Calculated properties

compound & space group & system & experiment & functional & remark & volume per atom [A^3/atom] \\
\hline
triclinic C12H4P2Se2 & P-1, triclinic & at 6 GPa & - & rVV10 & doubtful: the cell isn't fully relaxed & 11 \\
tetragonal GaScIn2N4 & I-4m2, tetragonal & - & - & hybrid DFT (HSE06) & - & 12 \\
Ca2BiI & P4/mmm & - & - & PET-OMat-S (machine-learned potential) & - & 35 \\
ZrTa2Ti3Sn3 & Amm2 & - & - & HISS & - & 19 \\
cubic Sr3IrO6 & Fm-3m, cubic & - & - & DFT (PBEsol) & doubtful & 15 \\
triclinic C5H10N10S2 & P-1, triclinic & - & - & HSE06+D3(BJ) & - & 12 \\
rhombohedral Hg5SSeTe3 & R3m, rhombohedral & +1.6% biaxial strain in the (0001) plane & - & PET-OMAD-S (machine-learned potential) & - & 32 \\
ilmenite CdSnO3 & R-3, rhombohedral & -2% uniaxial strain along [11-20] & - & DFT (LDA) & - & 13 \\
monoclinic GaB4AsSb4 & Cm, monoclinic & -2.4% biaxial strain in the (001) plane & - & DFT (PBEsol) & - & 18 \\
tetragonal Ir3Al & I4/mcm, tetragonal & - & - & DFT (PBEsol) & - & 14 \\
tetragonal In5N3As2 & I4/mmm, tetragonal & at 6 GPa & - & DFT (PBEsol) & - & 16 \\
Cd4Se3Te & R3m & - & - & DFT (PBEsol) & - & 30 \\
monoclinic Sn3SSe5 & Cm, monoclinic & - & - & rev-vdW-DF2 & - & 26 \\
NbOs3 & Pm-3m & - & - & DFT (r2SCAN) & - & 15 \\
Li3AgAl4O8 & R-3m & - & - & DFT (r2SCAN) & - & 10 \\
cubic Mg4Ta4FeRu3Ni4 & P-43m, cubic & - & - & DFT (r2SCAN) & - & 14 \\
Sr2BiSbO2S3 & P-1 & P-1 order with 80% unlike pairs & - & DFT (r2SCAN) & - & 22 \\
Ta & Cccm & - & Ta (P-421m): volume = 18.44 Å³/atom (295 K, diffraction) & spline MEAM (force field) & - & 19 \\
PbSnMgSe3 & I4mm & - & - & hybrid DFT (HSE06) & - & 26 \\
orthorhombic Ag2PdO2 & Immm, orthorhombic & +2% biaxial strain in the (010) plane & unstrained Ag2PdO2 (Immm): volume = 13.56 Å³/atom (diffraction) & r2SCAN+rVV10 & - & 14 \\
tetragonal NbMoAl6 & P4/mmm, tetragonal & - & - & MACE-MPA-0 (machine-learned potential) & - & 15 \\
monoclinic HfNiSi3 & P2/m, monoclinic & +0.8% biaxial strain in the (100) plane & - & DFT (PBEsol) & - & 15 \\
orthorhombic MgHg3Se3Te & Amm2, orthorhombic & - & - & DFT (r2SCAN) & - & 30 \\
rhombohedral HgIn4Sb4Se & R3m, rhombohedral & - & - & DFT (PBEsol) & - & 34 \\